First-principles data

4H-SiC [P6_3mc, no. 186] (biaxial ε∥ = -4.5%, (0001) plane) was studied in PBEsol, where its static relative permittivity equals 10.3. Experimentally, unstrained SiC (4H, P63mc) has a static permittivity of 9.66 (300 K).

Na3Cl2Br [P-6m2, no. 187] was studied in PBEsol, where its static relative permittivity equals 6.6.

Within PBEsol, indium aluminum nitride (InAlN2) [P3m1, no. 156] (biaxial ε∥ = -1%, (0001) plane) (remark: doubtful) is found to have a static relative permittivity of 10.8.

TiSi5N8 [I-4, no. 82] was studied in LDA, where its static relative permittivity equals 11.3.

Within PBE, parascandolaite (KMgF3) (biaxial ε∥ = +3.6%, (001) plane) is found to have a static relative permittivity of 8.8. Experiment gives unstrained KMgF3 (Pm-3m) a static permittivity of 5.98.

Within PBEsol, thorium tin oxide (ThSn2O6) [P-31m, no. 162] is found to have a static relative permittivity of 15.1.

calcium bismuth oxide (Ca4Bi2O) [I4/mmm, no. 139] was studied in PBEsol (remark: doubtful), where its static relative permittivity equals 35.6.

Within r2SCAN, ZrSiC2 [R3m] is found to have a static relative permittivity of 18.3.

Within r2SCAN+D3(BJ)-ATM, argutite (GeO2) (under 15 GPa pressure) is found to have a static relative permittivity of 11.2. Experimentally, GeO2 (P42/mnm) at ambient pressure has a static permittivity of 14.5 (single crystal, in the basal plane, infrared reflectance).

Within PBEsol, cesium titanium fluoride (Cs2TiF6) [P-3m1, no. 164] (biaxial ε∥ = -1.5%, (0001) plane) is found to have a static relative permittivity of 8.1.

Within PBEsol, scandium aluminum nitride (ScAl3N4) [P-43m, no. 215] is found to have a static relative permittivity of 10.0. Measurements on Al0.75Sc0.25N (wurtzite, P63mc) find a static permittivity of 12.5 (film, along c, impedance spectroscopy).

Within PBEsol, In2GaAl2P5 [R3m] (+3.6% uniaxial strain along [1-100]) (remark: doubtful) is found to have a static relative permittivity of 12.7.

calcite-type ScBO3 (+3.6% shear, axes [0001] and [1-100]) was studied in PBEsol (remark: doubtful: differences from other cells or methods may come from unequal k-meshes, smearings or other settings), where its static relative permittivity equals 14.6.

LiF [Fm-3m] was studied in PBE, where its static relative permittivity equals 10.7. Experiment gives it a static permittivity of 8.9 (table mostly at 300 K).

Within PBEsol, Tl2SiF6 [Fm-3m] (-2% biaxial strain in the (111) plane) (remark: doubtful) is found to have a static relative permittivity of 13.7.

Within PBEsol, ScAlN2 [P3m1] (-3.6% uniaxial strain along [11-20], other dimensions held) is found to have a static relative permittivity of 11.2.

Within r2SCAN, magnesium zinc oxide (Mg2ZnO3) [P-3m1, no. 164] (+0.8% uniaxial deformation along [0001]) is found to have a static relative permittivity of 13.8.

Within LDA, gallium nitride (GaN) [P6_3/mmc, no. 194] is found to have a static relative permittivity of 49.5. As measured, GaN (P63mc) has a static permittivity of 9.3.

Within PBE, cubic ZnSe (remark: doubtful) is found to have a static relative permittivity of 10.8. Experimentally, ZnSe (F-43m) has a static permittivity of 9.2 (300 K).

Within PBE, aluminum gallium phosphide (AlGaP2) [P3m1, no. 156] is found to have a static relative permittivity of 11.5.

Within PBE, Zn2SnGeO6 [R3, no. 146] (remark: doubtful) is found to have a static relative permittivity of 18.7.

Within PBEsol, scandium copper sulfide (ScCuS2) [P3m1, no. 156] (-0.8% uniaxial deformation along [0001]) is found to have a static relative permittivity of 19.8.

Within PBE, calcium rhenium hydride (CaReH9) [P6_3/mmc, no. 194] is found to have a static relative permittivity of 27.5.

Within PBEsol, wurtzite CdS [P6_3mc, no. 186] (-2.4% uniaxial deformation along [11-20]) (remark: doubtful) is found to have a static relative permittivity of 9.6. Experimentally, unstrained CdS (P63mc) has a static permittivity of 9.5 (298 K).

Within r2SCAN, SnSiO4 [P2] is found to have a static relative permittivity of 6.8.

Cs4I3Br [Im-3m, no. 229] (under 6 GPa pressure) was studied in PBE, where its static relative permittivity equals 6.0.

Within PBE, BAlP2 [R3m, no. 160] is found to have a static relative permittivity of 10.8.

tungsten molybdenum selenide (WMoSe4) [P-6m2, no. 187] (under biaxial strain of +2.4% in the (0001) plane, other dimensions fixed) was studied in PBE+D3(BJ) (remark: doubtful), where its static relative permittivity equals 14.1.

wurtzite ZnS [P63mc] (-0.8% biaxial strain in the (0001) plane) was studied in PBEsol, where its static relative permittivity equals 8.7. Measurements on unstrained ZnS (β, F-43m) find a static permittivity of 8.3.

Within PBEsol, potassium sodium gallium arsenide (K2NaGaAs2) [Ibam, no. 72] (biaxial ε∥ = -2%, (001) plane) (remark: doubtful) is found to have a static relative permittivity of 13.4.

Within PBEsol, NaAgClBr [R3m] is found to have a static relative permittivity of 9.1.

Within revPBE+D3(BJ), rock-salt CaS [Fm-3m, no. 225] is found to have a static relative permittivity of 10.9. As measured, it has a static permittivity of 9.3.